Calculated properties

crystal; symmetry; theory; volume [Å³ per atom]; experiment
MnP-type nickel monosilicide; -; DFT (PBEsol); 11.8; volume = 12.09 Å³/atom (diffraction)
ordered K0.5Rb0.5Au; #225; PBE+D3; 30.3; -
orthorhombic barium chloride; -; DFT (PBEsol); 28.3; volume = 29.24 Å³/atom (diffraction)
AuScSi; #187; DFT (PBEsol); 17.3; volume = 17.42 Å³/atom (diffraction)